{"formula": "monoclinic SnCSi2O8", "sg": "C2, no. 5", "xc": "r2SCAN meta-GGA", "formation enthalpy [eV/atom]": -2.1}
{"formula": "rhombohedral BiSbSTe2", "sg": "R3m, no. 160", "xc": "PBE+D3(BJ)", "atomic volume [Å³/atom]": 29}
{"formula": "orthorhombic PbSnSbF", "sg": "Amm2, no. 38", "xc": "DFT (PBEsol)", "remark": "doubtful: it includes the strain energy of another functional's geometry", "formation enthalpy [eV/atom]": -0.6}
{"formula": "orthorhombic Ni2Ge (dinickel germanide)", "sg": "Pnma, no. 62", "case": "-0.75% biaxial strain in the (001) plane", "xc": "PET-MAD-S 1.6 (machine-learned potential)", "elastic strain energy [meV/atom]": 0.799, "mean in-plane stress σ_∥ (positive = tensile) [GPa]": -1.509}
{"formula": "orthorhombic LaHfPt2", "sg": "Amm2, no. 38", "xc": "PET-OMAD-S (machine-learned potential)", "lowest Γ-point phonon frequency excluding acoustic modes (imaginary reported as negative) [cm^-1]": 57.47}
{"formula": "monoclinic TaNb3As2P2", "sg": "Cm, no. 8", "xc": "DFT (PBEsol)", "a-axis length [Å]": 11.94, "b-axis length [Å]": 3.376, "c-axis length [Å]": 6.755, "crystal density [g/cm³]": 8.543, "mean nearest-neighbour distance [Å]": 2.545, "β angle of the conventional unit cell [deg]": 106.5}
{"formula": "AuGaSe2", "sg": "P3m1", "xc": "PW91", "remark": "doubtful", "mean Fermi velocity ⟨v_F⟩ [10⁵ m/s]": 3.108}
{"formula": "trigonal CaMg2Bi2", "sg": "P-3m1, no. 164", "case": "+1% biaxial strain in the (0001) plane", "xc": "r2SCAN meta-GGA", "lowest Γ-point phonon frequency excluding acoustic modes (imaginary reported as negative) [cm^-1]": 57.85}
{"formula": "NaTlCl3", "sg": "Fm-3m", "xc": "DFT (PBE)", "computed bandgap energy [eV]": 0.8}
{"formula": "tetragonal Ni9Ga3C", "sg": "P4/mmm, no. 123", "case": "-1.5% biaxial strain in the (001) plane", "xc": "DFT (PBE)", "elastic strain energy [meV/atom]": 3.739, "mean in-plane stress σ_∥ (positive = tensile) [GPa]": -3.519}
{"formula": "tetragonal PbSnO3 (lead metastannate)", "sg": "P4mm, no. 99", "xc": "rVV10", "computed bandgap energy [eV]": 0.8, "expt.": "PbSnO3 (Fd-3m): band gap = 2.8 eV (powder, UV-vis diffuse reflectance)"}
{"formula": "NaSrP", "sg": "P-62m", "case": "+1% biaxial strain in the (0001) plane", "xc": "PET-MAD-S 1.6 (machine-learned potential)", "atomic volume [Å³/atom]": 26}
{"formula": "tetragonal GeSb2Te4 (GST-124)", "sg": "I-4m2, no. 119", "xc": "DFT-LDA", "remark": "doubtful: it includes the strain energy of another functional's geometry", "formation enthalpy [eV/atom]": 0.0, "expt.": "GeSb2Te4 (phase not stated): formation enthalpy = -92 kJ/mol"}
{"formula": "orthorhombic TiTaNbRu3", "sg": "Pmm2, no. 25", "xc": "DFT (PBEsol)", "formation enthalpy [eV/atom]": -0.4}
{"formula": "orthorhombic MnPtNi2", "sg": "Pmmm, no. 47", "xc": "SevenNet-l3i5 (machine-learned potential)", "remark": "not the ground state", "lowest Γ-point phonon frequency excluding acoustic modes (imaginary reported as negative) [cm^-1]": 68.62}
{"formula": "orthorhombic ordered MoS1.5Te0.5", "sg": "Ima2, no. 46", "xc": "DFT (PBE)", "atomic volume [Å³/atom]": 20}
{"formula": "orthorhombic GeSc2SeTe3", "sg": "Imm2, no. 44", "case": "-0.75% biaxial strain in the (100) plane", "xc": "RPBE", "computed minimum direct band gap [eV]": 0.193}
{"formula": "tetragonal Cd5S2SeTe2", "sg": "I-4m2, no. 119", "case": "-1.2% uniaxial strain along [001]", "xc": "DFT (PBE)", "a-axis length [Å]": 4.467, "c-axis length [Å]": 30.71, "crystal density [g/cm³]": 5.204, "mean nearest-neighbour distance [Å]": 2.684, "shortest Te nearest-neighbour distance [Å]": 2.831, "largest Te–ligand distance in the first coordination shell [Å]": 2.832}
{"formula": "tetragonal MnFeCo3Pd3", "sg": "P4mm, no. 99", "case": "on the lattice of MnFeCo3Ni3", "xc": "DFT (PBEsol)", "net magnetic moment μ [Bohr magnetons per atom]": 1.0}
{"formula": "cubic Ta (elemental tantalum)", "sg": "Im-3m, no. 229", "xc": "PET-OMAD-S (machine-learned potential)", "modulus of rigidity (Hill average) [GPa]": 25.76, "Young's modulus (Voigt–Reuss–Hill average) [GPa]": 73.71, "second-order elastic constant C11 [GPa]": 205.3, "second-order elastic constant C12 [GPa]": 163.4, "second-order elastic constant C44 [GPa]": 29.55, "Poisson's ratio (Voigt–Reuss–Hill average)": 0.431, "expt.": "shear modulus = 69.2 GPa (bcc), Young's modulus = 189 GPa (bcc), C11 = 267 GPa (bcc, single crystal, 298 K), C12 = 161 GPa (single crystal, 300 K), C44 = 82.5 GPa (single crystal, 293 K, adiabatic), Poisson's ratio = 0.35 (annealed)"}
{"formula": "Ga2AlBAs4", "sg": "P3m1", "case": "-4.5% uniaxial strain along [1-100], other dimensions held", "xc": "DFT (PBE)", "elastic strain energy [meV/atom]": 18.26, "tension-positive uniaxial stress [GPa]": -6.376}
{"formula": "orthorhombic ordered Ge0.125Si0.875", "sg": "Amm2, no. 38", "xc": "DFT (PBEsol)", "atomic volume [Å³/atom]": 20}
{"formula": "orthorhombic AgCuO4", "sg": "Imma, no. 74", "case": "-2% uniaxial strain along [010]", "xc": "DFT (PBE)", "atomic volume [Å³/atom]": 13}
{"formula": "monoclinic Mn5O8", "sg": "C2/m, no. 12", "case": "-3.6% uniaxial strain along [010]", "xc": "DFT (PBEsol)", "largest atomic spin magnetic moment [μB]": 3.889, "expt.": "unstrained Mn5O8 (C2/m): ordered moment = 2.4 μB (for Mn, 9 K, neutron powder diffraction)"}